DFT results

Compound, Symmetry, Method, Remark, Result, lab value
orthorhombic TaNbW, "Fmm2, no. 42", r2SCAN meta-GGA, -, compression modulus 223 GPa, -
orthorhombic Cu3HfTe4, "Pmc2_1, no. 26", rev-vdW-DF2, -, energy above the lowest-energy combination of other phases 66 meV atom⁻¹; electronic density of states at the Fermi level N(E_F) 0.30 per eV per atom, -
tetragonal MnCo5Ga2, "I4/mmm, no. 139", r2SCAN+rVV10, -, max. atomic moment 3.23 Bohr magnetons; magnetisation μ_0M 1.32 T; abs((N_↑ − N_↓)/(N_↑ + N_↓)) at E_F 43 %; energetic preference for ferromagnetism over the lowest-lying alternative ordering 6 meV per magnetic atom, -
D03 FeCo3, -, r2SCAN meta-GGA, -, shear modulus 103 GPa; elastic modulus 264 GPa, -
alpha-lanthanum metaborate, -, r2SCANh, -, volume per atom 10.5 Å³ per atom, volume = 10.60 Å³/atom (diffraction)
monoclinic BaMn2O(PO4)2, "C2, no. 5", r2SCAN+U, without scattering by spins, "lattice thermal conductivity along the a axis at 300 K from the Boltzmann transport equation with r2SCAN+U 4.13 W m⁻¹ K⁻¹; κ_lat,b (300 K, BTE, r²SCAN+U) 2.71 W m⁻¹ K⁻¹; r²SCAN+U Boltzmann transport lattice thermal conductivity κ_lat along [001] at 300 K 1.25 W m⁻¹ K⁻¹; lattice thermal conductivity along the most conductive direction at 300 K (BTE, r2SCAN+U) 4.17 W m⁻¹ K⁻¹; average lattice thermal conductivity of the isotopically pure crystal at 300 K (BTE, r2SCAN+U) 2.68 W m⁻¹ K⁻¹", -
Hf4BN3, Pm-3m, r2SCAN meta-GGA, -, transport spin polarization (negative if minority spins dominate) 0.00 %; minimum plasma energy ħω_p over all directions 5.72 eV; largest principal plasma frequency 5.72 eV; ρλ product 12.0 10⁻¹⁶ Ω m²; ρλ along the best axis 12.0 10⁻¹⁶ Ω m²; ρλ along the worst axis 12.0 10⁻¹⁶ Ω m², -
tetragonal VSbO4 (vanadium antimonate), "I4_1/amd, no. 141", r2SCAN+rVV10, -, volume per atom 13.4 Å³ per atom, -